Experimentally, C2H3N (Cmc21) has a volume of 10.74 Å³/atom (206 K, diffraction). We ran r²SCAN+D3(BJ) on β-acetonitrile (C2H3N) and found that its atomic volume is 9.5 Å3/atom.
When CuNiPdY3Si3 (P-6) (-1.2% (0001) biaxial strain) is calculated with PBEsol, the atomic volume is 17.0 Å3/atom.
When KTlCdZrS4 (I222) is calculated with HSE06, the atomic volume is 26.3 Å3/atom.
We ran HSE06 on Cu2HgSiSeS2Te (Cm) and found that its atomic volume is 22.5 Å3/atom.
We ran r²SCAN on Nd2MnReSn2 (P-4m2) (remark: doubtful) and found that its atomic volume is 24.6 Å3/atom.
When GeBiSe3 (R-3) is calculated with r²SCAN+D3(BJ), the atomic volume is 27.8 Å3/atom.
We ran r²SCAN on NbCaNO2 (I4/mcm) and found that its atomic volume is 12.2 Å3/atom.
When C8H18N2S4 (C2/m) is calculated with rVV10, the atomic volume is 10.8 Å3/atom.
When AuMgBa (P-62m) (uniaxial strain ε = -1.5% along [11-20]) is calculated with r²SCAN, the atomic volume is 29.8 Å3/atom.
We ran PET-MAD-S 1.6 (machine-learned potential) on AlAuZr (Pnma) and found that its atomic volume is 18.3 Å3/atom.
When Ni2Cu2LiLa (P-3m1) is calculated with N12, the atomic volume is 15.4 Å3/atom.
We ran PET-OMat-S (machine-learned potential) on IrSiP (Pmn21) (+0.75% (010) biaxial strain) and found that its atomic volume is 15.5 Å3/atom.
In the lab, unstrained Sn2Ir (Fm-3m) shows a volume of 21.22 Å³/atom (diffraction). When Sn2Ir (Fm-3m) (+0.8% (001) biaxial strain) is calculated with BLYP, the atomic volume is 24.0 Å3/atom.
When PdAg6 (R-3) is calculated with EAM (force field), the atomic volume is 16.7 Å3/atom.
We ran MACE-MPA-0+D3(BJ) (machine-learned potential) on silane (C2/c) (at p = 8 GPa) and found that its atomic volume is 8.2 Å3/atom.
When MgPt8 (I4/mmm) is calculated with GFN1-xTB (tight binding), the atomic volume is 16.0 Å3/atom.